EuSe (Fm-3m): theory against experiment

Lattice constant a: lab: 6.197 Å (NaCl type); 6.191 Å; 6.195 Å; 6.194 Å (cubic, 298.15 K) | calculated: DFT (PBEsol) 5.961 Å
Volume: lab: 29.66 Å³/atom (diffraction) | calculated: DFT (PBEsol) 26.48 Å³/atom; MACE-MPA-0 (machine-learned potential) 28.69 Å³/atom
Formation energy: lab: -450.4 kJ/mol, or -2.334 eV/atom (formation enthalpy, 298.15 K, derived from mean atomisation enthalpy, Knudsen effusion mass spectrometry); -450.4 kJ/mol, or -2.334 eV/atom (formation enthalpy, 298 K); -392.4 kJ/mol, or -2.033 eV/atom (formation enthalpy, rock-salt, 298 K) | calculated: DFT (PBEsol) -2.089 eV/atom; MACE-MPA-0 (machine-learned potential) -2.068 eV/atom
Density: lab: 6.45 g/cm³ (halite) | calculated: DFT (PBEsol) 7.241 g/cm³
Band gap: lab: 1.8 eV (NaCl structure, 4f7 to 4f6(5d6s) gap); 1.78 eV (optical gap, absorption edge) | calculated: DFT-LDA 0.00 eV; r2SCAN meta-GGA 0.00 eV; DFT (PBEsol) 0.00 eV; DFT (PBE) 0.00 eV; PW91 0.00 eV
Net moment: lab: 3.38 μB (saturation moment per atom) | calculated: DFT (PBEsol) 3.47 μB/atom; DFT-LDA 3.462 μB/atom; PW91 3.479 μB/atom; DFT (PBE) 3.5 μB/atom; r2SCAN meta-GGA 3.497 μB/atom